Simulation summary

Task: estimate the PBE+D3(BJ) result for a free-standing 2D crystal of monoclinic Mo$_{3}$S$_{5}$Se (Cm) (N = 2 layers) (remark: doubtful).
Answer: electron affinity 4.35 eV

Q: What does HSE06@PBE give for the (111) surface plane of β-PbF$_{2}$ (film thickness 10.2 Å)?
A: The electron affinity is 2.07 eV.

Q: What does PBEsol give for the (010) surface of Ge2BiSbTe5 (Cm) (9.1 Å film)?
A: The electron affinity is 4.35 eV.

Q: What does HSE03 give for a free-standing 2D crystal of trigonal platinum sulfide PtS$_{2}$ (P-3m1) (N = 3 layers)?
A: The electron affinity is 4.80 eV.

Q: What does revPBE+D3(BJ) give for a free-standing 2D crystal of rhombohedral BiSbSeTe$_{2}$ (R3m) (N = 3 layers) (remark: doubtful)?
A: The electron affinity is 4.48 eV.

Task: estimate the HSE06@PBE result for a sheet of Ga8Se5S3 (remark: doubtful).
Answer: electron affinity 3.39 eV

Task: estimate the PBE result for the (11-20) surface plane of WZ InP (film thickness 4.2 Å).
Answer: electron affinity 3.53 eV
As measured, InP (F-43m) has an electron affinity of 4.35 eV.

Task: estimate the r2SCAN result for the (100) surface plane of cesium palladium iodide Cs2PdI6 (I4/mmm) (13.3 Å thick film).
Answer: electron affinity 5.45 eV

Q: What does PBE give for the (110) surface plane of potassium chloride KCl (film thickness 11.3 Å)?
A: The electron affinity is 1.48 eV.
In the lab, KCl (Fm-3m) shows an electron affinity of 0.6 eV (published photoelectric threshold minus luminescence-excitation gap).

Task: estimate the PBEsol result for the (010) surface plane of monoclinic magnesium lanthanum titanium oxide MgLa$_{2}$TiO$_{6}$ (P2$_{1}$/c) (film thickness 5.6 Å).
Answer: electron affinity 1.95 eV

Q: What does rev-vdW-DF2 give for a free-standing 2D crystal of rhombohedral GeSb$_{2}$Te$_{4}$ (R3m) (1-layer-thick film) (remark: doubtful)?
A: The electron affinity is 4.38 eV.

Task: estimate the PBEsol result for the (010) surface plane of monoclinic PdSeS (P2$_{1}$/c) (film thickness 5.8 Å).
Answer: electron affinity 4.68 eV